formula; symmetry; system; functional; remark; result; expt.
tin oxide SnO2; P3_121, No. 152; +1% biaxial strain in the (10-10) plane, other dimensions held; DFT (PBEsol); -; "ΔE vs. the undeformed cell 0.559 meV/atom; direction-averaged in-plane stress σip (positive for tension) 0.397 GPa"; -
platinum nickel silicide PtNi3Si4; Pm, No. 6; -; r2SCAN+rVV10; -; formation energy from the elements -0.53 eV/atom; -
AuGaSeTe; I2_12_12_1, No. 24; -; SevenNet-l3i5+D3(BJ) (machine-learned potential); -; formation energy from the elements -0.20 eV/atom; -
MoTeSe; R3m, No. 160; +1% biaxial strain in the (0001) plane; PBE+D3(BJ); -; atomic volume 21.9 Å³/atom; -
In2Ga4P3As3; P3m1; -; PET-OMat-S (machine-learned potential); -; lowest Γ-point phonon frequency excluding acoustic modes (imaginary reported as negative) 31.39 cm-1; -
rock-salt InN; -; -; LAK; -; atomic volume 13.0 Å³/atom; InN (P63mc): volume = 15.39 Å³/atom (diffraction)
γ-CuBr; F-43m, No. 216; +2% biaxial strain in the (111) plane; r2SCAN meta-GGA; -; lowest Γ-point phonon frequency excluding acoustic modes (imaginary reported as negative) 122.4 cm-1; -
lead bismuth ruthenium oxide PbBi2RuO6; Pmm2, No. 25; -; SevenNet-0 (machine-learned potential); "doubtful: it relaxed to a cell whose proportions differ from the given one's by over 8%; without LO-TO splitting"; highest phonon wavenumber at q = 0 (without LO–TO splitting) 696 cm-1; -
Hg-Bi compound Hg3Bi2; P-3m1, No. 164; -; DFT (PBEsol); "doubtful: it relaxed to a cell whose proportions differ from the given one's by over 8%; without LO-TO splitting"; highest phonon wavenumber at q = 0 (without LO–TO splitting) 101 cm-1; -
NbSSe; -; two-dimensional crystal; r2SCAN+rVV10; -; mean density of states in a window of roughly ±0.2 eV centred on EF 0.948 states/eV per atom; -
InAlN2; P-6m2; -; DFT (PBEsol); -; atomic volume 12.6 Å³/atom; -
yttrium gallium nitride YGa2N3; P-3m1, No. 164; -; DFT-LDA; doubtful; directionally averaged hole effective mass (harmonic mean) 0.702 m_e; -
Mn-Fe-Pt-Ni compound MnFePtNi9; P4mm, No. 99; +2% biaxial strain in the (110) plane, other dimensions held; DFT (PBE); -; "average nearest-neighbor distance 2.534 Å; minimum distance from Fe to its nearest neighbors 2.529 Å; longest Fe bond length in the first coordination shell 2.591 Å"; -
LuSi2NbO8; I-4m2, No. 119; -; r2SCAN meta-GGA; -; directionally averaged hole effective mass (harmonic mean) 2.352 m_e; -
gallium telluride Ga2Te3; -; two-dimensional crystal; DFT (PBEsol); -; "mean density of states in a window of roughly ±0.2 eV centred on EF 0.454 states/eV per atom; in-plane ⟨Y2D⟩ 46.22 N/m"; -
ZrTiC2; P-6m2; -; r2SCAN meta-GGA; doubtful: it includes the strain energy of another functional's geometry; formation energy from the elements -0.85 eV/atom; -
HfSSe; P3m1, No. 156; -; PBE+D3(BJ); -; atomic volume 23.0 Å³/atom; -
tungsten niobium carbide W2NbC3; P-3m1, No. 164; -; PBE+rVV10L; -; D(EF) 0.429 states/eV per atom; -
L10 TiAl; -; -; PET-OMAD-S (machine-learned potential); -; lowest Γ-point phonon frequency excluding acoustic modes (imaginary reported as negative) 267.5 cm-1; -
Cs-I; -; -; PET-OMAD-S (machine-learned potential); -; atomic volume 104.5 Å³/atom; volume = 111.66 Å³/atom (78 K, diffraction)
Fe-Pt-Ni compound Fe2PtNi; P2/m, No. 10; -; DFT (PBE); -; formation energy from the elements -0.08 eV/atom; -
lithium tantalum niobium oxide Li2TaNbO6; R3, No. 146; +0.75% biaxial strain in the (10-10) plane; RPBE; -; "ΔE vs. the undeformed cell 0.587 meV/atom; direction-averaged in-plane stress σip (positive for tension) 1.019 GPa"; -
CSiO4; I4_1md, No. 109; -; DFT (PBEsol); -; formation energy from the elements -1.87 eV/atom; -
Ta2VMn; P2/m; +1% biaxial strain in the (001) plane; MACE-MPA-0 (machine-learned potential); -; atomic volume 15.5 Å³/atom; -